Simulation summary

[PBEsol] Ca2Co3Cu (R-3m): incompressibility = 95 GPa
[B3LYP] 3R-silver gallate, uniaxial [0001] strain of -1%: calculated lowest direct band-gap energy E_dir = 3.906 eV; vs expt.: unstrained AgGaO2 (β, cristobalite structure, Pna21): band gap = 2.18 eV
[PET-OMat-S (machine-learned potential)] wurtzite cadmium(II) selenide (P63mc, #186), biaxial ε_∥ = +1%, (10-10) plane: average volume per atom = 30.2 Å^3/atom; vs expt.: unstrained CdSe (P63mc): volume = 28.05 Å³/atom (diffraction)
[SOGGA11] Al2Cu4HfSr (P-6m2, #187): DOS near E_F (about ±0.2 eV) = 0.571 states/eV per atom